DFT results

When NaLiIn2Se4 (C2221) is calculated with HSE06@PBE, the theoretical band-gap energy is 2.3 eV. We ran GFN1-xTB (tight binding) on WNb₃Se₇Te (P3m1) and found that its mean atomic volume is 18 Å³ per atom. We ran r2SCAN on IrAs (P6₃/mmc) and found that its calculated density is 13.38 g/cm^3, its mean NN distance is 2.557 Å, its lattice parameter a is 3.746 Å, its lattice parameter c is 5.457 Å and its mean bond length between the Ir site and its 8 nearest neighbours is 2.600 Å. We ran PBE+U on TiO₂ (titanium dioxide) (P3₁21) (+0.5% uniaxial strain along [11-20]) and found that its CBM effective mass is 1.44 m_0. When unstrained TiO2 (anatase, I41/amd) is measured, the electron mass is 1 m_e (approximate). We ran PBE on YNbO₄ (yttrium niobate) (Imm2) (remark: doubtful) and found that its harmonic mean of the directional hole effective masses is 4.934 m_0. When a sheet of NaGaSSe is calculated with PBE, the electronic density of states near the Fermi level (within about 0.2 eV) is 1.301 states/eV per atom. When Li2VCrO4 (C2/m) (-3% uniaxial strain along [001]) is calculated with PBE, the lattice parameter a is 9.995 Å, the length of lattice vector b is 2.918 Å, the lattice parameter c is 4.820 Å, the calculated density is 4.324 g/cm^3, the mean NN distance is 2.014 Å and the minimum distance from O to its nearest neighbors is 2.003 Å. When VCrO₂F₂ (C2/c) is calculated with r2SCAN, the maximum local spin moment is 2.950 μB. We ran PET-OMat-S+D3(BJ) (machine-learned potential) on AlB₃N₃P (Pmm2) and found that its heat of formation is -0.6 eV atom⁻¹. When ordered SnS₀.₅Se₁.₅ (P3m1) is calculated with HSE06, the theoretical lowest direct band-gap energy E_dir is 1.621 eV. We ran r2SCAN on ZnIn₅ (R32) (+1% biaxial strain in the (0001) plane) and found that its (0001) out-of-plane strain is -0.853 %. We ran vdW-DF on HfSnS2Se2 (Pm) (+1.6% biaxial strain in the (100) plane) and found that its strain energy is 3.061 meV/atom and its average in-plane normal stress (+ tensile, − compressive) is 0.891 GPa. We ran GFN1-xTB (tight binding) on ordered Sn₀.₂Ge₀.₄Si₀.₄ (Cm) (+1% biaxial strain in the (001) plane) and found that its strain energy is 1.734 meV/atom and its average in-plane normal stress (+ tensile, − compressive) is 1.118 GPa. When Mg₃Li₂Au (P-3m1) (+1.5% biaxial strain in the (10-10) plane) is calculated with PBEsol, the electronic density of states near the Fermi level (within about 0.2 eV) is 0.342 states/eV per atom, the strain energy is 2.303 meV/atom and the average in-plane normal stress (+ tensile, − compressive) is 1.441 GPa. We ran PBE on a sheet of GeSSe (+0.8% biaxial strain in its plane) and found that its strain energy is 1.463 meV/atom and its average in-plane stress (tensile positive) is 0.789 N/m. When ordered LuTa₀.₅Nb₀.₅O₄ (Immm) (-1.2% uniaxial strain along [001]) is calculated with r2SCAN, the theoretical band-gap energy is 2.8 eV. When rutile tin dioxide (P4₂/mnm) (+1.6% biaxial strain in the (001) plane, other dimensions held) is calculated with HSE06@PBE, the theoretical lowest direct band-gap energy E_dir is 2.530 eV. Measurements on unstrained SnO2 (P42/mnm) find a band gap of 3.6 eV (0 K). When ordered Hg₀.₅Zn₀.₅S₀.₆₂₅Se₀.₃₇₅ (Cm) (+3% uniaxial strain along [100]) is calculated with PBEsol, the lattice parameter a is 15.50 Å, the length of lattice vector b is 3.994 Å, the lattice parameter c is 14.04 Å, the calculated density is 6.429 g/cm^3, the mean NN distance is 2.409 Å and the minimum distance from Hg to its nearest neighbors is 2.535 Å. When Al₃As₂Sb (I-4m2) is calculated with AM05, the lowest optical-branch frequency at the BZ center (negative for an imaginary mode) is 69.27 cm^-1. We ran SevenNet-l3i5 (machine-learned potential) on PdBi (P6₃/mmc) and found that its mean atomic volume is 23 Å³ per atom. When PdBi (P63/mmc) is measured, the volume is 22.04 Å³/atom (diffraction). We ran PBEsol on BaNiS2 (P4/nmm) (+2% uniaxial strain along [110]) and found that its average strain perpendicular to the loading direction is -0.368 %. We ran PET-OMAD-S+D3(BJ) (machine-learned potential) on Sr₆Ru₂ZnO₁₂ (C2/m) (+2.4% biaxial strain in the (001) plane) and found that its mean atomic volume is 14 Å³ per atom. When spinel magnesium indium oxide (at 1.5 GPa) is calculated with LDA (VWN), the theoretical band-gap energy is 1.9 eV. When NbVN₂ (Pmm2) (+2.25% biaxial strain in the (001) plane, other dimensions held) is calculated with PBEsol, the electronic density of states near the Fermi level (within about 0.2 eV) is 0.132 states/eV per atom, the strain energy is 24.52 meV/atom and the average in-plane normal stress (+ tensile, − compressive) is 17.37 GPa. We ran PBE on HgPb₂Sn (Cm) and found that its DOS at EF is 0.495 states/eV per atom and its average Fermi velocity is 10.38 10⁵ m/s. When pyrite iridium oxide (+2% biaxial strain in the (111) plane) is calculated with PET-OMat-S (machine-learned potential) (remark: without LO-TO splitting), the highest phonon wavenumber at q = 0 (without LO–TO splitting) is 660 cm^-1. In experiments on unstrained IrO2 (rutile, P42/mnm), the highest zone-centre phonon is 752 cm⁻¹ (A1g, highest of Raman-active modes only, Raman scattering). When HfSn₃S₈ (R-3m) is calculated with MACE-MPA-0 (machine-learned potential) (remark: without LO-TO splitting), the highest phonon wavenumber at q = 0 (without LO–TO splitting) is 324 cm^-1. When a sheet of Hf3S4Se2 is calculated with PBE0@PBE, the electron affinity is 4.4 eV. We ran PBEsol on chromite (FeCr₂O₄) and found that its electronic density of states near the Fermi level (within about 0.4 eV) is 0.463 states/eV per atom, its spin polarisation near the Fermi level is 84.48 % and its maximum local spin moment is 3.014 μB. When ordered In₀.₅GaAl₀.₅O₃ (R3) (+2.25% shear strain between [0001] and [11-20]) is calculated with r2SCAN (remark: doubtful), the harmonic mean of the directional hole effective masses is 2.235 m_0. We ran PBE on ordered ZnS₀.₂Se₀.₆Te₀.₂ (Imm2) (+1.6% biaxial strain in the (001) plane) and found that its lattice parameter a is 4.150 Å, its length of lattice vector b is 4.151 Å, its lattice parameter c is 28.20 Å, its calculated density is 4.947 g/cm^3, its mean NN distance is 2.489 Å and its minimum distance from Se to its nearest neighbors is 2.497 Å. We ran PBEsol on B2 barium sulfide and found that its heat of formation is -2.0 eV atom⁻¹. Experimentally, BaS (Fm-3m) has a formation enthalpy of -110 kcal/mol, or -2.39 eV/atom (298 K).